16H polytype of CdI2 (P63mc): calculated and measured properties

Lattice constant a: experiment: 4.24 Å (diffraction) | calculated: HSE06+D3 4.275 Å
Lattice constant c: experiment: 54.68 Å (diffraction) | calculated: HSE06+D3 56.44 Å
Volume: experiment: 35.47 Å³/atom (diffraction) | calculated: PET-MAD-S 1.6+D3(BJ) (machine-learned potential) 35.52 Å³/atom; HSE06+D3 37.23 Å³/atom; r2SCAN+D3(BJ) 36.21 Å³/atom; rVV10 36.57 Å³/atom; DFT-LDA 34.21 Å³/atom; r2SCAN+rVV10 35.88 Å³/atom